First-principles data

monoclinic C6H4S4 in No. 14, under 6 GPa by r²SCAN+D3(BJ) -> cell parameter a 12.80 Å, unit-cell parameter b 3.520 Å, lattice constant c 16.94 Å, density 2.224 g/cm^3, mean distance to the closest neighbouring atom 1.301 Å, minimum first-shell distance around C 1.075 Å
tetragonal ScSeY in No. 129, same cell size and shape as YScTe by GGA-PBEsol -> bulk modulus K 39 GPa
YLuO3 in Pnma, +3% biaxial strain in the (100) plane by GGA-PBEsol -> reciprocal of the direction-averaged inverse hole effective mass 0.975 m_e, E(ε) − E(0) 17.83 meV/atom, half-trace of the in-plane stress tensor (compression negative) 7.182 GPa
orthorhombic S3Sb2 in No. 70 by GGA-PBEsol -> average volume per atom 25.9 A^3/atom [experimental value: S3Sb2 (Pnma): volume 24.33 Å³/atom (225 K, diffraction)]
tetragonal Al7Co2Ni3Pt2 in No. 123, biaxially strained by -1% in the (001) plane by HSE -> computed energy gap 0.00 eV
CoNi2Pd in P4/mmm by GGA-PBEsol -> average volume per atom 11.5 A^3/atom
cubic C4Cr3Nb in No. 221, biaxially strained by -1% in the (001) plane by GGA-PBEsol -> E(ε) − E(0) 3.415 meV/atom, half-trace of the in-plane stress tensor (compression negative) -5.351 GPa
Ge3Se2Te in P2/m by PET-OMAD-S (machine-learned potential) -> wavenumber of the lowest-lying optical phonon at the Brillouin zone centre (negative if imaginary) -96.04 1/cm
orthorhombic BaH4O4P2 in No. 68, ε_[001] = +0.5%, uniaxial by r²SCAN+D3(BJ) -> average volume per atom 13.0 A^3/atom [experimental value: unstrained BaH4O4P2 (Ccce): volume 13.64 Å³/atom (296 K, diffraction)]
tetragonal BiSbSrZn in No. 139 by r²SCAN-L (remark: doubtful: it includes the strain energy of another functional's geometry) -> formation energy -0.58 eV/atom
B4P2AsSb in P3m1 by GGA-PBEsol -> average volume per atom 13.6 A^3/atom
monoclinic IrLi2Na2O4 in No. 12 by LDA -> net spin moment 0.09 μB per atom
triclinic C20H16Br4FeS8Se8 in No. 2, ε_[010] = +0.5%, uniaxial by HSE06+D3(BJ) -> computed energy gap 0.00 eV
B-Ta2O5 in C2/c by MACE-MPA-0 (machine-learned potential) -> average volume per atom 12.4 A^3/atom [experimental value: Ta2O5 (Pmmm): volume 12.73 Å³/atom (diffraction)]
hexagonal Au3V in No. 194 by HSE (remark: not the ground state) -> net spin moment 0.85 μB per atom
tetragonal AlPd3 in No. 139 by MEAM (force field) -> total-energy difference E − E_Pm-3m -41.63 meV/atom
rhombohedral Cl6GaY in No. 148, same cell size and shape as BiGaCl6 by LDA (VWN) -> computed energy gap 2.72 eV
Sc3Ru2Pt in P4/mmm by MACE-MPA-0 (machine-learned potential) -> average volume per atom 16.9 A^3/atom
hexagonal C2GaW3 in No. 194, under 4 GPa by HSE -> electronic DOS in a window of about ±0.4 eV centered on the Fermi energy 0.467 states/eV per atom
orthorhombic AuZn5 in No. 65 by TPSS (remark: doubtful: it includes the strain energy of another functional's geometry) -> formation energy -0.08 eV/atom
tetragonal ordered Ta0.2Nb0.8W in No. 123 by HSE -> average volume per atom 16.7 A^3/atom
Ga2AlN2P in Imm2 by LDA -> bulk modulus K 156 GPa
tetragonal AlB4N5 in No. 82, ε_[001] = +3%, uniaxial by r²SCAN -> electron effective mass 0.41 m_e
TiGe in Cmmm, on the lattice of TiSi by HSE (remark: without LO-TO splitting) -> highest-frequency Γ mode without LO–TO splitting 325 1/cm